Within r2SCAN meta-GGA, Mo4WZrN6 (P3m1) is found to have a V/N of 10.4 Å3/atom.
tetragonal perovskite SZO was studied in rigid-ion Morse (force field), where its relative energy E_rel (reference: Pnma structure) equals 5.65 meV per atom.
InCuAg2 (Pmm2) was studied in DFT (PBEsol), where its frequency of the lowest Γ-point optical mode (negative values denote imaginary frequencies) equals 72.15 1/cm.
Within DFT (PBE), PbZrBa2O6 (P4/mmm) (remark: doubtful: it includes the strain energy of another functional's geometry) is found to have a ΔE_f of -2.45 eV atom⁻¹.
Mg2Pb2As3P (R3m) was studied in PET-MAD-S 1.6 (machine-learned potential), where its V/N equals 28.7 Å3/atom.
LiNO3 (lithium nitrate) (R-3c) (uniaxially strained by +1% along [11-20]) was studied in GW (G0W0@PBE), where its theoretical lowest direct band-gap energy E_dir equals 7.094 eV.
SnZn3Pd3Ge (Pm) ((001) in-plane biaxial strain of +1.2%) was studied in DFT (PBE), where its density of states within about 0.2 eV of the Fermi energy equals 0.292 states/eV per atom.
Within MACE-MPA-0 (machine-learned potential), Li4MgGeO4 (C2/m) is found to have a frequency of the lowest Γ-point optical mode (negative values denote imaginary frequencies) of -212.0 1/cm.
Within DFT (PBEsol), Ge7C (C2/m) (+1.5% biaxial strain in the (001) plane) is found to have a theoretical band-gap energy of 0.00 eV.
Co2NiAl (C2/m) was studied in DFT (PBEsol), where its theoretical band-gap energy equals 0.00 eV.
Within r2SCAN+D3(BJ), PtHfS4 (P3m1) is found to have an arithmetic mean of the Voigt and Reuss shear moduli of 27.26 GPa, a Hill-averaged Young's modulus of 67.98 GPa, a c11 of 171.4 GPa, a c12 of 42.91 GPa and a c13 of 13.82 GPa.
Within rev-vdW-DF2, ZnPbS2 (P-6m2) is found to have a V/N of 27.7 Å3/atom.
Within DFT (PBE), In2B3N4P (Imm2) is found to have a V/N of 10.6 Å3/atom.
Within DFT-LDA, Ga2B2N3As (Pmm2) (at a pressure of 4 GPa) is found to have a V/N of 12.3 Å3/atom.
ErS2 (P4/nmm) was studied in LDA+U, where its largest local spin magnetic moment μ_spin equals 2.875 Bohr magnetons.
VAlAs2Br2 (I-4m2) ((001) in-plane biaxial strain of +3%) was studied in MACE-MPA-0 (machine-learned potential), where its E_strain equals 14.51 meV per atom and its average in-plane stress (tensile positive) equals 3.111 GPa.
Within DFT (PBE), CdZnO2 (R3m) is found to have an arithmetic mean of the Voigt and Reuss shear moduli of 25.50 GPa, a Hill-averaged Young's modulus of 70.73 GPa, a c11 of 141.1 GPa, a c12 of 77.36 GPa, a c13 of 79.20 GPa and a c33 of 192.7 GPa.
AlRu2Mo (Fm-3m) was studied in r2SCAN+rVV10, where its c44 equals 124.9 GPa, its ν_H equals 0.332, its speed of sound (longitudinal, polycrystalline) equals 6.453 km s⁻¹, its polycrystalline shear wave velocity equals 3.236 km s⁻¹ and its Debye temperature derived from elastic moduli equals 449.0 K.
Within DFT (PBEsol), cubic lead hafnate (Pm-3m) (at a pressure of 3 GPa) is found to have a frequency of the lowest Γ-point optical mode (negative values denote imaginary frequencies) of -112.6 1/cm, an average high-frequency dielectric constant of 6.702, a long-wavelength index of refraction (isotropic average) of 2.589 and a linear birefringence (e-ray index minus o-ray index) of 0.000.
alpha-PtTi was studied in DFT (PBE), where its V/N equals 15.7 Å3/atom. Experiment gives PtTi (Pm-3m) a volume of 16.26 Å³/atom (diffraction).
Within DFT (PBE), WZrO5 (Pmm2) is found to have a direction-averaged hole mass m_h (harmonic mean) of 2.449 m₀.
Al2InSb3 (P3m1) was studied in PBE+D3, where its direction-averaged hole mass m_h (harmonic mean) equals 0.113 m₀.
Within PBE+D3(BJ), SiO2 (silica) (Pna21) ((001) in-plane biaxial strain of +1.5%) (remark: doubtful) is found to have a direction-averaged hole mass m_h (harmonic mean) of 2.041 m₀.
cubic CsPbF3 (Pm-3m) (+1.5% biaxial strain in the (001) plane, other dimensions held) was studied in LDA (VWN), where its theoretical lowest direct band-gap energy E_dir equals 2.648 eV.
Within DFT (PBE), PbGeP2 (P3m1) (remark: doubtful: it includes the strain energy of another functional's geometry) is found to have a ΔE_f of 0.09 eV atom⁻¹.
Within DFT (PBE), cubic ReO3 (Pm-3m) (+1% uniaxial strain along [001]) (remark: without LO-TO splitting) is found to have a highest-frequency Γ mode without LO–TO splitting of 701 1/cm.
cubic LaScO3 was studied in DFT (PBEsol), where its theoretical band-gap energy equals 2.73 eV. As measured, LaScO3 (Pnma) has a band gap of 6.0 eV (onset of optical conductivity).
Within DFT (PBEsol), Sn2AgCd2 (I41/amd) is found to have a theoretical band-gap energy of 0.00 eV.
Within rev-vdW-DF2, TiHf2WS5Se3 (Pm) (remark: doubtful: it includes the strain energy of another functional's geometry) is found to have a ΔE_f of -1.19 eV atom⁻¹.
zinc-blende InAs (F-43m) was studied in GFN1-xTB (tight binding), where its V/N equals 28.2 Å3/atom. When it is measured, the volume is 27.79 Å³/atom (diffraction).
Within HSE06 hybrid DFT, PbScPI2 (P-6m2) (lattice fixed to that of YPbPI2) is found to have a theoretical lowest direct band-gap energy E_dir of 1.663 eV.
Within DFT (PBE), Zn2SSe (R-3m) (remark: without LO-TO splitting) is found to have a highest-frequency Γ mode without LO–TO splitting of 223 1/cm.